Computed values

crystal & symmetry & system & method & remark & calculated energy band gap [eV] & lab value \\
\hline
O1-NiO2 & P-3m1 & sheet, 1 layer & PBE+D3(BJ) & - & 1.28 & - \\
ScInO3 & Pna21 & - & HSE & - & 4.23 & - \\
tuite (Ca$_3$O$_8$P$_2$) & - & - & GGA-PBEsol & - & 5.55 & - \\
Ge$_5$PbSi$_4$ & I-4m2, #119 & - & AM05 & - & 0.00 & - \\
GeN$_2$OSi & Cm, #8 & (010) slab, film thickness 8.9 Å & HSEsol & - & 3.37 & - \\
CaInAlO4 & R3m & - & GGA-PBE & - & 2.23 & - \\
Ti2HfCN2 & I4/mmm & (110) surface, 4.4 Å film & revPBE & - & 0.00 & - \\
Hg$_2$SSe & P3m1, #156 & (11-20) slab, film thickness 4.3 Å & HSEsol & - & 2.29 & - \\
AlPt & - & (001) slab, approx. thickness 7 Å, Ni instead of the outermost Al & GGA-PBEsol & - & 0.00 & - \\
AuSn4 & - & (001) film, about 10 Å thick & revPBE & - & 0.00 & - \\
MoTe$_4$W & Pmma, #51 & atomically thin sheet, layer number N = 1 & DFT-LDA & - & 1.01 & - \\
GeSb$_2$Se$_4$ & R3m, #160 & - & HSE & - & 0.34 & - \\
chalcopyrite MgSiN2 & I-42d & (110) surface, 11.4 Å film & HSE06@PBE & - & 4.00 & bulk MgSiN2 (wurtzite-type superstructure, orthorhombic, Pna21): band gap = 5.6 eV (powder, X-ray absorption and emission spectroscopy) \\
Al3InGa2Se4S2 & Cm & - & PBE+D3(BJ) & - & 1.25 & - \\
O$_{12}$Se$_3$Te & P-1, #2 & - & PBE+D3(BJ) & - & 0.66 & - \\
BrMnP & Pca2$_1$, #29 & (100) slab, film thickness 5.8 Å & GGA-PBE & not the ground state & 0.00 & - \\
aluminium tribromide (AlBr$_3$) & C2/m, #12 & - & HSE06@PBE & - & 4.75 & - \\
delafossite AgO$_2$Rh & - & (11-20) slab, film thickness 9.3 Å & HSE & - & 1.34 & AgO2Rh (R-3m): optical gap = 1.7 eV (the onset of absorption, at an unstated temperature, by diffuse reflectance, on a powder in KBr) \\
GeO$_4$Si & I4$_1$md, #109 & (110) slab, film thickness 6.5 Å & HSE06@PBE & - & 4.73 & - \\
Zn5CdSe3Te3 & P31m & - & HSE06@PBE & - & 1.48 & - \\
bismuth disulfide (BiS$_2$) & C2/m, #12 & - & GGA-PBE & - & 1.13 & optical gap = 1.1 eV (at an unstated temperature, by UV-Vis-NIR spectroscopy) \\
HfTiBr6Cl2 & P2 & - & HSE & - & 2.93 & - \\
BaGe$_2$Zr & Pmn2$_1$, #31 & (100) slab, film thickness 3.9 Å & GGA-PBEsol & - & 0.15 & - \\
lead zirconate titanate 50/50 (Pb$_2$ZrTiO$_6$) & Amm2, #38 & - & HSE & - & 3.52 & - \\
alpha-germanium(II) selenide & - & atomically thin sheet, N = 4 layers & HSE06@PBE & - & 1.32 & GeSe (Pnma): band gap = 1.26 eV (nanostructure, 4 layers, diffuse reflectance) \\
PtRu & Pmn2$_1$, #31 & (100) slab, film thickness 4.1 Å & GGA-PBEsol & - & 0.00 & - \\
Ag$_2$AuIn & F222, #22 & - & GGA-PBE & - & 0.00 & - \\
hafnium titanate (HfTiO$_4$) & I-4m2, #119 & (100) slab, film thickness 7.8 Å & GGA-PBE & - & 2.96 & HfTiO4 (orthorhombic, Pbcn): optical gap = 3.42 eV (nanostructure, nanocrystalline sputtered film, allowed indirect transition, optical transmission) \\
zinc-blende CdSe & F-43m & - & HSE & - & 1.45 & band gap = 1.7 eV (zincblende, 300 K) \\
HfO$_{16}$Si$_4$Sn$_2$Zr & P-4m2, #115 & - & GGA-PBE & - & 2.60 & - \\
Ge$_2$SSe & Pmc2$_1$, #26 & - & HSE06@PBE & - & 1.49 & Ge2SSe (alloy, Pnma): band gap = 1.38 eV (polarised absorption and photoreflectance) \\
AuAg3In & Cm & - & GGA-PBEsol & - & 0.00 & - \\